DFT results

* W2Se3S, sheet: PET-MAD-S 1.6 (machine-learned potential) (remark: without LO-TO splitting) highest-frequency Γ mode without LO–TO splitting 380 1/cm
* Cd4SiS6 [Cc]: PBEsol reciprocal of the direction-averaged inverse hole effective mass 1.212 m₀
* ordered Cd0.5Hg0.5S [P-4m2], (001) plane strained biaxially by -2.25%: HSE06 calculated direct band gap 0.895 eV
* ScAlS2Se [P2/m]: PBEsol formation energy from the elements -1.18 eV atom⁻¹
* SrSc2NbO6 [R32]: PBE formation energy from the elements -2.89 eV atom⁻¹
* PtNiCu2 [C2/m], at 1.5 GPa: PBE electronic density of states at the Fermi level N(E_F) 0.584 states/eV per atom, mean magnitude of the group velocity on the Fermi surface 4.628 10⁵ m/s
* ordered MoS1.25Se0.75 [P3m1], (0001) plane strained biaxially by -1.2%: optB88-vdW reciprocal of the direction-averaged inverse hole effective mass 1.081 m₀
* Mo3ReS8 [Pmm2]: r²SCAN+rVV10 formation energy from the elements -0.90 eV atom⁻¹
* SnTiO2Te [Pmm2], under 5 GPa pressure: PBE DOS within ~0.2 eV of E_F 0.072 states/eV per atom
* wurtzite ZnO [P63mc]: rigid-ion Morse (force field) lowest optical-branch frequency at the BZ center (negative for an imaginary mode) 111.1 1/cm
* WMo7N8 [P3m1]: r2SCAN formation energy from the elements -0.49 eV atom⁻¹
* Na2AgAl3O6 [C2/c]: MACE-MPA-0 (machine-learned potential) polycrystalline transverse sound velocity 3.934 km/s, θ_D^el 601.4 K
* LiZnF3 [Pnma]: PBEsol θ_D^el 436.1 K
* LaInSc2O6 [R3]: PBEsol (remark: doubtful) reciprocal of the direction-averaged inverse hole effective mass 2.886 m₀
* ordered LiCd0.5Zn0.5P [R3m], (0001) plane strained biaxially by -2%: PBEsol lowest optical-branch frequency at the BZ center (negative for an imaginary mode) 81.07 1/cm
* ScIn2AlO6 [R3]: PBE V/N 11.8 Å^3/atom
* Al4HfC4 [P-3m1], at the lattice parameters of Al4TiC4: PBE DOS within ~0.4 eV of E_F 0.112 states/eV per atom
* MnPS3 (manganese phosphorus trisulfide) [C2/m], ε_biax = +2.4% in the (001) plane, all other strains zero: TASK calculated bandgap energy 2.47 eV [experimental value: unstrained MnPS3 (layered MPS3 structure, C2/m): band gap = 2.94 eV (5 K, optical)]
* WO3 (tungsten trioxide) [Pm-3m], -1% uniaxial strain parallel to [110]: GW (G₀W₀@PBE) calculated bandgap energy 1.05 eV [experimental value: unstrained WO3 (monoclinic, P21/c): band gap = 2.8 eV]
* LiKTa2O6 [R3]: HSE03 calculated direct band gap 3.810 eV
* D023 hafnium trialuminide, (110) plane strained biaxially by +3%: PET-OMat-S (machine-learned potential) V/N 18.0 Å^3/atom
* BiSbTe3, sheet, +1.6% biaxial strain in its plane: r²SCAN+rVV10 conduction band minimum below the vacuum level 4.46 eV
* BaSiO3 (barium metasilicate) [Amm2], (001) plane strained biaxially by +2%: MACE-MPA-0 (machine-learned potential) V/N 14.4 Å^3/atom
* LaScAl2O6 [Fm-3m]: PBE reciprocal of the direction-averaged inverse hole effective mass 0.715 m₀